Formula, Symmetry, Case, observed, Functional, Remark, Result
hexagonal WO3, P6/mmm, -, volume = 14.99 Å³/atom (diffraction), MACE-MPA-0 (machine-learned potential), -, volume per atom 15.7 Å^3/atom
La2ScAlO6, P4/mcc, -, -, LAK, doubtful: it includes the strain energy of another functional's geometry, formation energy -3.72 eV atom⁻¹
monoclinic BaTeO₃ (barium tellurite), "P2₁/m, no. 11", -, "band gap = 3.7 eV (powder, diffuse reflectance)", DFT-PBEsol, -, calculated electronic band gap 2.62 eV
V2MoReS8, -, sheet, -, DFT-PBEsol, -, work function 5.86 eV